Calculated properties

BiAsO₃ [P2₁/c] / HSE06+D3 / theoretical direct band gap: 4.10 eV / mass density: 7.54 g cm⁻³
potassium niobium tungsten oxide (KNbWO₆) [F4̄3m] / r2SCANh / theoretical direct band gap: 2.18 eV / theoretical band-gap energy (incl. SOC): 2.06 eV / mass density: 5.81 g cm⁻³ / formation energy ΔE_cp relative to the most competing phases: 65 meV atom⁻¹
In2WN4 [I-42d] / HSE06 hybrid DFT / theoretical direct band gap: 2.99 eV
zirconium titanium ruthenium germanide (ZrTiRu₄Ge₂) [P4/mmm] / HSE06 hybrid DFT / theoretical direct band gap: 0.78 eV / mass density: 9.99 g cm⁻³ / formation energy ΔE_cp relative to the most competing phases: 9 meV atom⁻¹
CuAlTe2 [I-42d] / HSE06+D3 / theoretical direct band gap: 2.26 eV / theoretical band-gap energy (incl. SOC): 2.05 eV / mass density: 5.46 g cm⁻³ / formation energy ΔE_cp relative to the most competing phases: -46 meV atom⁻¹; vs experiment: band gap = 2.06 eV (approximate), band gap = 2.06 eV, density = 5.5 g/cm³ (chalcopyrite)
tungsten sulfide selenide [P3̄m1] / HSE06 hybrid DFT / theoretical direct band gap: 1.23 eV; vs experiment: WSeS (alloy, P63/mmc): optical gap = 1.77 eV (1 layer, micro-photoluminescence peak)
HgCdO2 [R-3m] / HSE06 hybrid DFT / theoretical direct band gap: 2.02 eV / theoretical band-gap energy (incl. SOC): 2.03 eV / mass density: 8.61 g cm⁻³ / formation energy ΔE_cp relative to the most competing phases: -26 meV atom⁻¹
sodium tantalum selenide (NaTaSe₂) [P6₃/mmc] / HSE06 hybrid DFT / theoretical direct band gap: 1.72 eV
KAlO2 [Pna21] / HSE06 hybrid DFT / theoretical direct band gap: 5.77 eV
lanthanum technetium oxide (LaTcO₅) [Cmcm] / r2SCAN meta-GGA / theoretical direct band gap: 2.10 eV
caesium hexafluorotantalate [R3̄] / HSE06 hybrid DFT / theoretical direct band gap: 8.70 eV / theoretical band-gap energy (incl. SOC): 8.45 eV
cesium dysprosium silver telluride (Cs₂DyAg₃Te₄) [Pnma] / HSE06 hybrid DFT (remark: 4f levels left out) / theoretical direct band gap: 1.53 eV